* Au4BaMg4 [P4_2/nmc, #137]: DFT (r2SCAN) ΔEf -0.6 eV per atom
* IrRhScSi2 [I-4m2, #119]: DFT (r2SCAN) ΔEf -1.1 eV per atom
* CuNSr [P4_2/mmc, #131]: DFT (r2SCAN) ΔEf -0.5 eV per atom
* Ca2Pd2Sr3 [C2/m, #12]: DFT (r2SCAN) ΔEf -0.4 eV per atom
* La2NiZn3Ga4 [P-4m2]: DFT (r2SCAN) ΔEf -0.5 eV per atom
* cubic Laves phase LuCo2 [Fd-3m]: DFT (r2SCAN) ΔEf -0.2 eV per atom
* BiIn [P4/nmm, #129]: r2SCAN+rVV10 ΔEf 0.0 eV per atom
* AsCdNaO4 [Pnma, #62]: DFT (r2SCAN) ΔEf -1.6 eV per atom
* Fe3Pt [Pm-3n]: DFT (r2SCAN) ΔEf -0.2 eV per atom
* CaK5P4Ta [Cc, #9]: r2SCAN+rVV10 ΔEf -0.8 eV per atom
* Cu2ZnOsO6 [C2/c]: r2SCAN+U ΔEf -1.1 eV per atom
* BeCu4Hf [R3m, #160]: DFT (r2SCAN) ΔEf -0.2 eV per atom
* BaMo3O10 [P21/c]: DFT (r2SCAN) ΔEf -2.4 eV per atom
* VO(SO4)·6H2O [P-1, #2]: r2SCAN+U+rVV10 ΔEf -1.3 eV per atom
* GaPd2 [Pnma, #62]: DFT (r2SCAN) ΔEf -0.6 eV per atom [experimental value: formation enthalpy -193 kJ/mol (give or take 0.021, by high-temperature direct synthesis calorimetry)]
* Ag2CaF6Ni [Pmmn, #59]: r2SCAN+U ΔEf -2.4 eV per atom
* Pd9Sn2Y [P4/mmm, #123]: DFT (r2SCAN) ΔEf -0.6 eV per atom
* GaNb14Rh [Cmmm, #65]: DFT (r2SCAN) ΔEf -0.1 eV per atom
* RbCrH2F6 [C2/c]: r2SCAN+U+rVV10 ΔEf -2.5 eV per atom
* CuIrTi2 [Fm-3m, #225]: DFT (r2SCAN) ΔEf -0.5 eV per atom
* Ag2Th [P6/mmm, #191]: DFT (r2SCAN) ΔEf -0.2 eV per atom
* CoK4Mo4O15 [P-1, #2]: r2SCAN+U ΔEf -2.1 eV per atom
* CrIn2S4 [Imma, #74]: DFT (r2SCAN) ΔEf -0.8 eV per atom
* BPd2RhSr [P4/mmm, #123]: DFT (r2SCAN) ΔEf -0.5 eV per atom